Calculated properties

compound & space group & case & method & average volume per atom [Å³ per atom] & expt. \\
\hline
Pb$_3$Zr$_2$TiO$_9$ & No. 6 & under biaxial strain of +1.6% in the (010) plane & MACE-MPA-0 (machine-learned potential) & 15 & - \\
ordered PbZnS$_{1.5}$Se$_{0.5}$ & No. 156 & - & PBEsol & 26 & - \\
AgGaSiO$_4$ & No. 24 & at 3 GPa & PBEsol & 12 & - \\
Cs2PtC2 & P-3m1 & - & LDA & 27 & volume 28.71 Å³/atom (diffraction) \\
LaIn$_3$ & No. 221 & - & PBE & 28 & - \\
Fe3CoPtNi & P3m1 & -1.5% biaxial strain in the (0001) plane & EAM (force field) & 11 & - \\
AgO$_4$I & No. 121 & under biaxial strain of +2% in the (001) plane & r2SCAN+rVV10 & 16 & unstrained AgO4I (I41/a): volume 14.51 Å³/atom (diffraction) \\
ScB$_7$N$_8$ & No. 35 & - & PET-OMat-S+D3(BJ) (machine-learned potential) & 9 & - \\
ordered Ge$_{0.25}$Si$_{0.75}$ & No. 12 & at 3 GPa & GFN1-xTB (tight binding) & 22 & - \\
Ni$_4$AgCuSn$_2$ & No. 166 & +0.8% strain applied along the [1$\bar{1}$00] axis & PBE & 14 & - \\
ordered Ge$_{0.625}$Sn$_{0.375}$ & No. 156 & under biaxial strain of -2% in the (11$\bar{2}$0) plane & PET-OMat-S (machine-learned potential) & 28 & - \\
ordered Cd$_{0.5}$Zn$_{0.5}$Te & No. 156 & under biaxial strain of +0.75% in the (0001) plane & PBE+D3(BJ) & 31 & - \\
PbZn$_2$PSb & No. 99 & at 1 GPa & LDA & 23 & - \\
TiMo2NiGe8 & Pm & -2% biaxial strain in the (010) plane & PBE & 16 & - \\
SnSSe & No. 156 & +2.4% strain applied along the [1$\bar{1}$00] axis & PET-MAD-S 1.6+D3(BJ) (machine-learned potential) & 25 & - \\
ordered Sc$_{0.75}$Al$_{0.25}$N & No. 12 & under biaxial strain of -2.4% in the (001) plane & r2SCAN & 10 & - \\